Simulation summary

| formula | symmetry | system | expt. | functional | remark | calculated bandgap energy [eV] |
|---|---|---|---|---|---|---|
| Ag$_{2}$RbSbS$_{4}$ | P3$_{2}$21 | lattice parameters and atomic positions from r2SCAN+rVV10 | - | PBEsol with ACBN0's U's | - | 1.36 |
| SnCoCu$_{2}$S$_{4}$ | I$\bar{4}$2m | single point on the r2SCAN geometry | - | B3LYP | - | 1.82 |
| kesterite-type ZnCu$_{2}$GeS$_{4}$ | - | single point on the r2SCAN geometry | band gap 2.25 eV (single crystal, spectroscopic ellipsometry at room temperature) | HSE06 | - | 1.91 |
| WOCl4 | I4 | - | - | HSE06+D3 | D3 may have made this false | 2.97 |
| Pb$_{2}$RbBr$_{5}$ | I4/mcm | - | optical gap 3.47 eV (polarized optical absorption edge) | HSE06+D3 | - | 3.79 |
| γ-WAg$_{2}$O$_{4}$ | Fd$\bar{3}$m | - | band gap 3.21 eV (powder, diffuse reflectance) | PBE0 | - | 4.10 |
| SrGe2 | P-3m1 | on the r2SCAN structure | - | HSE06 with spin-orbit coupling | - | 0.00 |
| orthorhombic I | Cmce | on the r2SCAN+rVV10 structure | band gap 1.24 eV | HSE06 | - | 1.66 |